We ran r2SCAN meta-GGA on WZ InP (ε_[0001] = +4.5%, uniaxial) and found that its mh* (harmonic average over directions) is 0.164 mₑ, its strain-induced change in total energy is 18.89 meV atom⁻¹ and its tension-positive uniaxial stress is 5.181 GPa. Experiment gives InP (P63mc) a hole mass of 0.81 m_e (nanostructure, along c, magneto-photoluminescence up to 29 T).
We ran r2SCAN meta-GGA on MgIn [Pm-3m] and found that its DOS near EF (about ±0.4 eV) is 0.347 states/eV per atom.
When cubic AgTaO3 ((001) plane strained biaxially by -3%) is calculated with DFT (PBE), the mh* (harmonic average over directions) is 0.826 mₑ.
When AuSbSe2 [P3m1] is calculated with PET-OMAD-S (machine-learned potential) (remark: without LO-TO splitting), the highest-frequency Γ mode without LO–TO splitting is 200 1/cm.
When BN [P-6m2] is calculated with r2SCAN+rVV10, the frequency of the lowest Γ-point optical mode (negative values denote imaginary frequencies) is 53.07 1/cm.
When KNaH2Te2 [Pm] (+3.6% uniaxial strain along [010]) is calculated with HSE06@PBE, the calculated minimum vertical band gap is 2.853 eV.
We ran PET-MAD-S 1.6 (machine-learned potential) on stannite-type Cu2ZnGeSe4 and found that its atomic volume is 21.8 Å³ per atom. When Cu2ZnGeSe4 (I-42m) is measured, the volume is 21.73 Å³/atom (diffraction).
When ZrMoN2 [P-6m2] ((10-10) plane strained biaxially by -1%) is calculated with r2SCAN+rVV10, the DOS near EF (about ±0.2 eV) is 0.394 states/eV per atom.